First-principles data

## ScTiNO2 (space group I212121)
DFT-HSE06 results
theoretical smallest direct gap: 2.924 eV

## KAgSe (space group P4/nmm), under +1.8% shear between [001] and [110]
DFT-PBEsol results
theoretical smallest direct gap: 0.387 eV

## MgCd₂STe₂ (space group I4̄m2)
HSE06@PBE results
theoretical smallest direct gap: 1.923 eV

## MgZnIn₄O₈ (space group F4̄3m)
DFT-r2SCAN results
theoretical smallest direct gap: 2.248 eV

## AlBP₂ (space group P3m1), at 1.5 gigapascals
DFT-r2SCAN results
theoretical smallest direct gap: 1.633 eV

## Lu₅ScWO₁₂ (space group P1)
HSE12+SOC results
theoretical smallest direct gap: 4.885 eV

## Cd₂SeTe (space group P4̄m2)
B1WC results
theoretical smallest direct gap: 1.249 eV

## MgZn₃S₄ (space group P4̄3m), biaxially strained by -1.5% in the (001) plane
DFT-PBEsol results
theoretical smallest direct gap: 2.307 eV
expt.: Zn0.75Mg0.25S (alloy, P63mc): band gap = 3.95 eV (film, 300 K, optical transmission)

## BaSrCdAs₂ (space group Cmc2₁), biaxially strained by -2% in the (001) plane
DFT-HSE06 results
theoretical smallest direct gap: 1.194 eV
energy difference ΔE with respect to the unstrained lattice: 6.883 meV atom⁻¹
avg. in-plane stress (+ = tension): -1.832 GPa

## Y₄S₃O₄ (space group Amm2)
DFT-HSE06 results
theoretical smallest direct gap: 3.083 eV
direction-averaged hole mass mh (harmonic mean): 0.821 m_e

## YAuSe₂ (space group C2/m)
GW (G0W0 from PBEsol) results
theoretical smallest direct gap: 3.281 eV

## HgS (mercury sulfide) (space group R3m)
DFT-HSE06 results
theoretical smallest direct gap: 0.439 eV
expt.: HgS (P3121): band gap = 2.0 eV (red form)

## InGa₆As₅Sb₂ (space group Imm2), at 1.5 gigapascals
HSEsol results
theoretical smallest direct gap: 0.584 eV

## La₃CuSnSe₇ (space group P6₃)
DFT-r2SCAN results
theoretical smallest direct gap: 1.619 eV

## Tl₂SiSe₃ (space group P1̄), under biaxial strain of -2.4% in the (001) plane, other dimensions fixed
DFT-r2SCAN results
theoretical smallest direct gap: 1.927 eV

## Mg2CdZnSe4 (space group I-42m)
DFT-PBEsol results
theoretical smallest direct gap: 1.589 eV

## α-lead dioxide (space group Pbcn), uniaxial strain ∥ [100]: +1%, transverse dimensions constant
DFT-HSE06 results
theoretical smallest direct gap: 0.296 eV
energy difference ΔE with respect to the unstrained lattice: 0.898 meV atom⁻¹
uniaxial normal stress (compression negative): 2.049 GPa

## AgNCO (space group Cmcm)
HSE06+D3(BJ) results
theoretical smallest direct gap: 3.681 eV

## ZnSnP₂ (zinc tin phosphide) (space group P4̄m2), biaxially strained by -0.8% in the (001) plane
DFT-HSE06 results
theoretical smallest direct gap: 1.455 eV
expt.: unstrained ZnSnP2 (I-42d): band gap = 1.66 eV

## AgP₂ (silver diphosphide) (space group P2₁/c)
LC-ωPBE results
theoretical smallest direct gap: 5.761 eV

## 2H-silicon carbide (space group P6₃mc), under +2.4% shear between [112̄0] and [11̄00]
DSH results
theoretical smallest direct gap: 5.203 eV
expt.: unstrained SiC (cubic, F-43m): smallest direct gap = 6.0 eV (300 K)

## In₃BSb₄ (space group I4̄2m)
PBE0-1/3 results
theoretical smallest direct gap: 1.592 eV

## In₃GaAs₄ (space group P4̄m2)
GW (G0W0 from HSE06) results
theoretical smallest direct gap: 0.588 eV
expt.: In3GaAs4 (alloy, F-43m): band gap = 0.57 eV (13 K, photoluminescence)

## Sc₆AlN₇ (space group Immm), biaxially strained by -0.8% in the (001) plane
DFT-r2SCAN results
theoretical smallest direct gap: 0.794 eV